First-principles data

[r2SCAN+D3(BJ)] monoclinic In3Se2S (space group Cm, monoclinic), isolated sheet, 2 layers: energy of cleavage = 0.26 J m⁻²
[DFT (PBEsol)] cubic YScFe4 (space group F-43m, cubic), neutral vacancy on the Fe sublattice (VFe), 24-atom cell, from the pure elements: defect formation enthalpy ΔHf = 2.44 eV
[r2SCAN meta-GGA] monoclinic ordered Ta0.75Nb0.25C (010) (space group C2/m, monoclinic), 7.9 Å film: surface energy = 3.42 J m⁻²
[DFT (PBE)] tetragonal ordered Zn0.5Cd0.25Hg0.25S (space group P-42m, tetragonal): incompressibility = 61 GPa
[PBE+D3(BJ)] Li2BrI (space group P3m1), neutral Li vacancy (next to 3 Br and 1 I), 36-atom cell, from the pure elements (remark: doubtful: it includes the strain energy of another functional's geometry): defect formation enthalpy ΔHf = 3.83 eV
[PBE+D3(BJ)] Ga2TeSe (space group P-6m2), Ge substituting for Ga (next to 1 Ga and 3 Te), 1 in 16: unit cell dimension a = 3.944 Å, lattice parameter c = 16.30 Å, average bond length at the dopant site (4 nearest neighbors) = 2.624 Å, volume change per atom = -0.373 %
[r2SCAN+SOC] orthorhombic ordered WGe0.5Si1.5 (010) (space group Cmmm, orthorhombic), 4.0 Å film: work function = 4.54 eV
[optB88-vdW] Al2O3 (space group Pbcn), (010) surface, 7.2 Å film: EA = 4.27 eV [experiment: Al2O3 (phase not stated): electron affinity 1 eV]
[DFT-LDA] orthorhombic TiVO4 (space group Cmmm, orthorhombic): net spin moment = 0.16 Bohr magnetons per atom
[DFT (PBEsol)] CoCu3 (space group R-3m), (11-20) surface, 6.2 Å film: work function = 4.56 eV
[r2SCAN meta-GGA] orthorhombic Fe2PdPt5 (space group Fmmm, orthorhombic) (remark: doubtful: it includes the strain energy of another functional's geometry): FePd3–FePt3 mixing energy (Pmmm endmembers as reference) = -27.76 meV/atom
[DFT (PBEsol)] Li2CdPb (space group Fm-3m), In substituting for Cd, 1 in 8 (remark: doubtful: it includes the strain energy of another functional's geometry): substitution energy = -0.16 eV
[DFT (PBEsol)] tetragonal NaKHCl (space group I-4m2, tetragonal): electron effective mass = 0.79 m0
[HSE06 hybrid DFT] MoWS4 (space group C2/m), sheet, 2 layers: calculated bandgap = 1.81 eV [experiment: MoWS4 (alloy, P63/mmc): band gap 2.2 eV (1 layer, 300 K, scanning tunnelling spectroscopy)]
[DFT (PBEsol)] triclinic CuC2N2S2 (space group P-1, triclinic), isolated sheet, 2 layers (remark: not the ground state; doubtful: the run may have ended in a false, metastable or unconverged electronic or spin state): work function = 5.75 eV
[PET-MAD-S 1.6+D3(BJ) (machine-learned potential)] monoclinic Al2B3As3P2 (space group Cm, monoclinic): enthalpy of formation = -0.20 eV per atom
[DFT (PBE)] InAlPSb (space group P3m1), (11-20) surface, 8.5 Å film: surface energy = 0.23 J m⁻²
[revTPSS] cubic Laves phase HfV2: mean density of states in a window of roughly ±0.4 eV centred on EF = 2.000 states/eV per atom
[PET-OMAD-S (machine-learned potential)] SnGeSTe (space group R3m), In substituting for Ge, 1 in 7 (remark: doubtful: it includes the strain energy of another functional's geometry): substitution energy = -0.29 eV
[DFT (PBE)] tetragonal SrHfO3 (100) (space group I4/mcm, tetragonal), 5.7 Å film: calculated bandgap = 3.76 eV [experiment: bulk SrHfO3 (cubic perovskite, Pm-3m): band gap 6.1 eV]
[DFT-LDA] monoclinic Hf2ZrSSe5 (space group Cm, monoclinic) (remark: doubtful: it includes the strain energy of another functional's geometry): enthalpy of formation = -1.44 eV per atom
[SCAN] β-Ge3N4 (0001), 7.8 Å film: calculated bandgap = 0.91 eV
[PBE+D4] rhombohedral ordered AlP0.4As0.6 (11-20) (space group R3m, rhombohedral), 6.0 Å film (remark: doubtful: it includes the strain energy of another functional's geometry): surface energy = 1.07 J m⁻²
[DFT (PBEsol)] orthorhombic W2MoGe2Si4 (space group Imm2, orthorhombic), Bi substituting for Si (BiSi) (next to 4 Ge, 1 Mo, 1 Si and 4 W), 1 in 12: mean density of states in a window of roughly ±0.4 eV centred on EF = 0.202 states/eV per atom
[DFT (PBEsol)] ordered Hf0.5Ti0.5Te2, isolated sheet: unit cell dimension a = 3.764 Å, b = 6.579 Å, vertical distance between the top and bottom atoms = 3.573 Å
[DFT (PBE)] orthorhombic WTiSi2 (100) (space group Imm2, orthorhombic), 9.3 Å film: mean density of states in a window of roughly ±0.2 eV centred on EF = 0.533 states/eV per atom
[DFT (PBE)] orthorhombic HfGe2SiO8 (space group Pmmm, orthorhombic), In substituting for Ge (InGe) (site 1 of 2), 1 in 6 (remark: doubtful): substitution energy = 1.67 eV
[RPBE] rhombohedral SnSi7GeC7 (space group R3m, rhombohedral) (remark: doubtful: it includes the strain energy of another functional's geometry): SnSi7Ge8–SnSi7C8 mixing energy (I-4m2 endmembers as reference) = 283.7 meV/atom
[PBE0@PBE] beta-Si3N4 (0001) (space group P6_3/m, hexagonal), 7.3 Å film: ionization energy = 7.07 eV
[PET-MAD-S 1.6 (machine-learned potential)] tetragonal AlPb (space group P4/mmm, tetragonal) (remark: doubtful: the cell and its end members may not have kept one structure): ΔH_mix from the Fm-3m end members Pb and Al = 361.8 meV/atom
[MACE-MPA-0 (machine-learned potential)] orthorhombic Fe2Ni3 (space group Immm, orthorhombic): enthalpy of formation = -0.05 eV per atom
[TPSS] rhombohedral FeBr3 (space group R-3, rhombohedral): highest spin magnetic moment among all atomic sites = 3.704 μ_B [experiment: ordered moment 4.9 μB (single crystal, for Fe, 4.8 K, single-crystal neutron diffraction)]